Simulation summary

crystal; space group; case; theory; result; experiment
Br6Cs2PbSn; P4/mmm; -; PBEsol; "unit-cell edge length a 8.224 Å; c lattice constant 5.835 Å; density 4.507 g/cm3; mean nearest-neighbour (NN) spacing 3.136 Å; average distance from Br to its 2 nearest neighbors 2.911 Å"; -
BGaP2; R3m; -; PBE; "unit-cell edge length a 3.546 Å; c lattice constant 17.74 Å; density 3.673 g/cm3; mean nearest-neighbour (NN) spacing 2.084 Å; average distance from Ga to its 4 nearest neighbors 2.292 Å"; -
AgCuMg2Sb2; R3m; Zn_Cu defect, 1/4 substitution; PBE; "unit-cell edge length a 4.566 Å; c lattice constant 22.35 Å; average distance from the dopant site to its 8 nearest neighbors 2.838 Å; relative change in volume per atom 1.903 %"; -
Al4As5B; Cm; Ti_Al defect (site 3 of 4), 1/12 substitution; r2SCAN; "unit-cell edge length a 6.769 Å; b 3.908 Å; c lattice constant 16.27 Å; average distance from the dopant site to its 4 nearest neighbors 2.480 Å; relative change in volume per atom 0.822 %"; -
HfTiS6; Pm; -; PBE+D3(BJ); "unit-cell edge length a 4.979 Å; b 3.485 Å; c lattice constant 8.776 Å; density 4.601 g/cm3; mean nearest-neighbour (NN) spacing 2.300 Å; conventional unit cell angle β 97.07 deg"; -
NbO4Ti; I-4m2; -; PBEsol; "unit-cell edge length a 3.903 Å; c lattice constant 9.561 Å; density 4.670 g/cm3; mean nearest-neighbour (NN) spacing 1.988 Å; minimum distance between any two atoms 1.988 Å"; -
rhombohedral graphite (carbon); -; -; rev-vdW-DF2; "unit-cell edge length a 2.465 Å; mean nearest-neighbour (NN) spacing 1.423 Å"; a = 2.461, c = 10.061 Å (graphite β, rhombohedral, hexagonal axes)
Cr3Ga; Pm-3n; Ge_Ga defect, 1/8 substitution; PBEsol; "unit-cell edge length a 4.535 Å; average distance from the dopant site to its 12 nearest neighbors 2.535 Å; relative change in volume per atom 0.114 %"; -
AlCu2InO4; R-3m; Hg_In defect, 1/4 substitution; PBE; "unit-cell edge length a 3.115 Å; c lattice constant 35.21 Å; average distance from the dopant site to its 6 nearest neighbors 2.292 Å; relative change in volume per atom 0.883 %"; -
AgCl2Li; C2/m; Na_Li defect, 1/8 substitution; PBE; "unit-cell edge length a 12.77 Å; b 3.832 Å; c lattice constant 6.748 Å; average distance from the dopant site to its 6 nearest neighbors 2.802 Å; relative change in volume per atom 1.837 %"; -
HfNbCN; R3m; Zr substituting for Nb, 1 in 7; PBEsol; "unit-cell edge length a 3.173 Å; c lattice constant 15.64 Å; average distance from the dopant site to its 6 nearest neighbors 2.264 Å; relative change in volume per atom 1.020 %"; -
germanium nitride; P31c; -; PBEsol; "unit-cell edge length a 8.224 Å; c lattice constant 5.946 Å"; a = 8.202, c = 5.941 Å (powder)
Co3Cu2; P-3m1; -; PBEsol; "unit-cell edge length a 2.471 Å; c lattice constant 20.27 Å"; -
C3Si13; Pm; -; PBE; "unit-cell edge length a 6.183 Å; b 3.541 Å; c lattice constant 11.94 Å"; -
Zr2S3Te; P3m1; Sb substituting for S (site 1 of 3), under +3% of biaxial strain in the (0001) plane (on the ordered crystal's own axes), 1 in 12; PBE+D3(BJ); "unit-cell edge length a 3.702 Å; c lattice constant 12.06 Å; average distance from the dopant site to its 3 nearest neighbors 2.868 Å; relative change in volume per atom -0.394 %"; -
C2HgPbTi4; P-6m2; Ge_Pb defect, 1/4 substitution; PBEsol; "unit-cell edge length a 3.120 Å; c lattice constant 13.77 Å; average distance from the dopant site to its 12 nearest neighbors 3.020 Å; relative change in volume per atom -1.802 %"; -
rock-salt scandium nitride; Fm-3m; vanadium-on-Sc substitution, 1/16 substitution; PBE; "unit-cell edge length a 4.482 Å; average distance from the dopant site to its 6 nearest neighbors 2.163 Å; relative change in volume per atom -1.891 %"; -
CRe2; P6_3/mmc; Ag_Re defect, 6.25% Ag-doped; r2SCAN; "unit-cell edge length a 2.858 Å; c lattice constant 9.908 Å; average distance from the dopant site to its 3 nearest neighbors 2.310 Å; relative change in volume per atom 1.044 %"; -
HfTe4V; P2/m; Fe_V defect, 1/4 substitution; rev-vdW-DF2; "unit-cell edge length a 6.550 Å; b 3.799 Å; c lattice constant 6.551 Å; average distance from the dopant site to its 6 nearest neighbors 2.667 Å; relative change in volume per atom -0.761 %"; -
CaO2Zn; P3m1; Cu_Ca defect (site 1 of 3), 1/12 substitution; PBEsol; "unit-cell edge length a 3.461 Å; c lattice constant 16.35 Å; average distance from the dopant site to its 4 nearest neighbors 2.033 Å; relative change in volume per atom -1.718 %"; -
chalcopyrite copper aluminum disulfide; -; Zn_Cu defect, 1/8 substitution; PBE; "unit-cell edge length a 5.372 Å; c lattice constant 10.56 Å; average distance from the dopant site to its 4 nearest neighbors 2.385 Å; relative change in volume per atom 1.522 %"; -
PdSi2Ti; Pmc2_1; -; PBEsol; "unit-cell edge length a 3.728 Å; b 4.756 Å; c lattice constant 6.524 Å; density 6.043 g/cm3; mean nearest-neighbour (NN) spacing 2.439 Å; minimum distance between any two atoms 2.432 Å"; -
Mg3Bi; Pm-3m; -; PBEsol; unit-cell edge length a 4.563 Å; -
famatinite Cu3S4Sb; I-42m; W_Sb defect, 1/4 substitution; PBEsol; "unit-cell edge length a 5.327 Å; c lattice constant 10.55 Å; average distance from the dopant site to its 4 nearest neighbors 2.247 Å; relative change in volume per atom -1.539 %"; -
ilmenite sodium niobate; -; -; PBEsol; "unit-cell edge length a 5.331 Å; c lattice constant 15.61 Å; density 4.252 g/cm3; mean nearest-neighbour (NN) spacing 1.986 Å; minimum distance between any two atoms 1.893 Å"; "a = 5.343, c = 15.649 Å (time-of-flight powder neutron diffraction); NaNbO3 (orthorhombic, Pbcm): density 4.55 g/cm³"
CdCl6Hf; R3; -; PBE+D3(BJ); "unit-cell edge length a 6.487 Å; c lattice constant 17.61 Å; density 3.910 g/cm3; mean nearest-neighbour (NN) spacing 2.488 Å; average spacing between adjacent layers 5.868 Å"; -
Be2GeNbSiY; P3m1; Sb_Si defect, 25% Sb-doped; PBE; "unit-cell edge length a 3.822 Å; c lattice constant 7.479 Å; average distance from the dopant site to its 3 nearest neighbors 2.335 Å; relative change in volume per atom 2.947 %"; -
CrB-type zirconium monosilicide; -; -; PBEsol; "unit-cell edge length a 3.731 Å; b 9.886 Å; c lattice constant 3.745 Å"; a = 3.764, b = 9.917, c = 3.748 Å (diffraction, on the paper's own axes)
CNTi2; P-3m1; -; PBE; "unit-cell edge length a 2.990 Å; c lattice constant 5.141 Å"; -
SSb2SeTe; R3m; Cl_S defect, doped at 1 in 7, biaxially strained by -1.5% in the (0001) plane; PBE+D3(BJ); "unit-cell edge length a 3.997 Å; c lattice constant 28.99 Å; average distance from the dopant site to its 6 nearest neighbors 3.013 Å; relative change in volume per atom 1.048 %"; -
CGe3; P-3m1; Sb_Ge defect (next to 4 Ge), 1/24 substitution; PBE; "unit-cell edge length a 3.690 Å; c lattice constant 12.35 Å; average distance from the dopant site to its 4 nearest neighbors 2.567 Å; relative change in volume per atom 2.398 %"; -
Al4AsP2Sb; Pmm2; Si_As defect, 1/4 substitution; PBEsol; "unit-cell edge length a 3.971 Å; b 8.044 Å; c lattice constant 5.766 Å; average distance from the dopant site to its 4 nearest neighbors 2.399 Å; relative change in volume per atom -0.079 %"; -